DFT results

| Compound | Space group | System | Theory | Result | experiment |
|---|---|---|---|---|---|
| Zn<sub>2</sub>CaCs<sub>2</sub>S<sub>4</sub> | #12 | +2% axial strain in the [010] direction | r²SCAN+D3(BJ)-ATM | hole mass (harmonic mean over directions) 0.972 m_e; energy relative to the unstrained cell 1.964 meV/atom; uniaxial stress, positive in tension 1.184 GPa | - |
| ZnPb<sub>3</sub>STe<sub>3</sub> | #160 | - | r2SCAN | hole mass (harmonic mean over directions) 0.458 m_e; elastic constant C11 38.64 GPa; elastic constant C12 20.22 GPa; elastic constant C13 20.19 GPa; elastic constant C33 59.48 GPa | - |
| AgZrHf | #107 | - | MACE-MPA-0 (machine-learned potential) | formation energy -0.11 eV/atom | - |
| Au4InSn2Sb | I4/mmm | - | PBEsol | formation energy -0.12 eV/atom | - |
| ScZrP2 | R-3m | -1.2% uniaxial strain along [0001] | PET-MAD-S 1.6 (machine-learned potential) | volume 18.6 Å³/atom | - |
| C<sub>3</sub>H<sub>9</sub>ClSn | #11 | - | r²SCAN+D3(BJ)-ATM | mean electron effective mass 0.58 m_e | - |
| Pt<sub>4</sub>Rb<sub>2</sub>SeS<sub>5</sub> | #8 | - | r2SCAN | volume 24.9 Å³/atom | - |
| B1 cadmium telluride | - | - | HSE06 | calculated band gap 0.00 eV | CdTe (zincblende, F-43m): band gap = 1.43 eV (298 K) |
| Hf<sub>6</sub>GeSi | #200 | - | MS-PBEl | formation energy -0.25 eV/atom | - |
| Ir<sub>3</sub>V | #139 | - | LDA | formation energy -0.41 eV/atom | - |
| KTlI2 | R-3m | - | N12 | shear modulus (Hill average) 5.83 GPa; Young's modulus (Hill average) 15.08 GPa; elastic constant C11 19.50 GPa; elastic constant C12 6.93 GPa; elastic constant C13 10.05 GPa | - |
| lead selenide | #160 | - | PBEsol | volume 34.1 Å³/atom | PbSe (Fm-3m): volume = 28.71 Å³/atom (diffraction) |